Calculated properties

formula  space group  case  method  remark  result  observed
cubic AuCuPtSn  F-43m  -  DFT (PBE)  -  density 14.08 g/cm3; mean nearest-neighbor separation 2.802 angstrom; unit-cell edge length a 6.471 angstrom; avg. NN distance at the Au site (8 neighbors) 2.802 angstrom  -
hexagonal ordered Ta0.25Nb0.75N  P-6m2  +1.6% uniaxial strain parallel to [11-20]  DFT (PBE)  -  electronic DOS in a window of about ±0.2 eV centered on the Fermi energy 0.201 states/eV per atom; strain-induced change in total energy 4.043 meV/atom; σ (uniaxial, tension positive) 7.571 GPa  -
6H-cadmium iodide  P3m1  -  r2SCAN+rVV10  -  average volume per atom 36 A^3/atom  CdI2 (R-3m): volume = 35.47 Å³/atom (diffraction)
cubic Rb3Bi  -  +1.5% axial strain along [111] at fixed cross-section  PBE+D3  -  calculated band gap 0.0 eV  -
orthorhombic SrBiO2I  Cmcm  -0.5% uniaxial strain parallel to [100]  DFT (PBEsol)  without LO-TO splitting  highest-frequency Γ mode without LO–TO splitting 523 cm-1  -
Ta3SbO10  Pm  -  MACE-MPA-0+D3(BJ) (machine-learned potential)  doubtful  heat of formation -2.6 eV per atom  -
trigonal ordered ZnS0.875Se0.125  P3m1  -  DFT-LDA  -  average volume per atom 19 A^3/atom  -
Mg2SnGeO6  R3  -  SevenNet-0 (machine-learned potential)  -  heat of formation -2.1 eV per atom  -
trigonal CdSiBi2  P3m1  -  DFT (PBEsol)  -  heat of formation 0.3 eV per atom  -
tetragonal VNbC2  P4/mmm  -  DFT (PBE)  -  electronic DOS in a window of about ±0.2 eV centered on the Fermi energy 0.527 states/eV per atom; Fermi velocity averaged over the Fermi surface 4.993 10⁵ m/s  -
tetragonal calcium fluoride  P4/mmm  -  r2SCAN meta-GGA  doubtful: it includes the strain energy of another functional's geometry  energy relative to the fluorite phase 249.6 meV/atom  -
orthorhombic yttrium nickelate  Pnma  -  DFT (PBE)  -  maximum local spin moment 0.752 Bohr magnetons  YNiO3 (monoclinic distorted perovskite, insulating state, P21/c): ordered moment = 0.7 μB (powder, for Ni)